Calculated properties

Q: What does HSE give for C22H30MnN12O8 [P-1]?
A: The theoretical direct band gap is 3.56 eV.

Task: estimate the HSE result for monoclinic C<sub>6</sub>H<sub>8</sub>BrNO [P2<sub>1</sub>/c, monoclinic].
Answer: theoretical direct band gap 4.96 eV and bandgap calculated with spin–orbit coupling (SOC) 4.77 eV

Task: estimate the HSE result for orthorhombic Sn<sub>2</sub>CrSrF<sub>8</sub> [Pmmm, orthorhombic].
Answer: theoretical direct band gap 3.65 eV and bandgap calculated with spin–orbit coupling (SOC) 3.64 eV

Q: What does HSE give for β-triberyllium dinitride?
A: The theoretical direct band gap is 6.16 eV and the bandgap calculated with spin–orbit coupling (SOC) is 4.64 eV.
When Be3N2 (Ia-3) is measured, the band gap is 3.8 eV (film, ellipsometry).

Task: estimate the GW (G₀W₀@r2SCAN) result for triclinic Bi<sub>4</sub>O<sub>7</sub> [P-1, triclinic].
Answer: theoretical direct band gap 2.54 eV, Z<sub>VBM</sub> 0.75, Z<sub>CBM</sub> 0.78, bandgap calculated with spin–orbit coupling (SOC) 2.35 eV and theoretical direct gap E<sub>g</sub>,dir with spin-orbit coupling included 2.50 eV
Experiment gives Bi4O7 (P-1) a band gap of 1.82 eV (powder, UV-vis diffuse reflectance) and a band gap of 1.89 eV (optical gap quoted from earlier work).

Q: What does HSE give for monoclinic AlBaLiP<sub>2</sub> [C2/m, monoclinic]?
A: The theoretical direct band gap is 1.55 eV and the bandgap calculated with spin–orbit coupling (SOC) is 1.44 eV.

Task: estimate the r2SCAN+U+rVV10 result for LiTl2VCl5 [Cmc21].
Answer: theoretical direct band gap 2.22 eV and bandgap calculated with spin–orbit coupling (SOC) 1.82 eV

Task: estimate the HSE result for monoclinic Ba<sub>2</sub>VO<sub>7</sub>P [Cm, monoclinic].
Answer: theoretical direct band gap 4.97 eV and bandgap calculated with spin–orbit coupling (SOC) 4.93 eV

Task: estimate the r²SCAN result for trigonal Pu<sub>2</sub>InK<sub>3</sub>O<sub>9</sub> [P-3m1, trigonal].
Answer: theoretical direct band gap 0.98 eV and bandgap calculated with spin–orbit coupling (SOC) 0.63 eV

Q: What does HSE give for CsLi2PuBr6 [R3]?
A: The theoretical direct band gap is 3.41 eV.

Q: What does HSE give for tetragonal AcSbOSe<sub>2</sub> [P4/nmm, tetragonal]?
A: The theoretical direct band gap is 0.25 eV, the bandgap calculated with spin–orbit coupling (SOC) is 0.12 eV and the theoretical direct gap E<sub>g</sub>,dir with spin-orbit coupling included is 0.12 eV.

Task: estimate the HSE result for orthorhombic NiTeS [Pmn2<sub>1</sub>, orthorhombic].
Answer: theoretical direct band gap 0.75 eV and bandgap calculated with spin–orbit coupling (SOC) 0.72 eV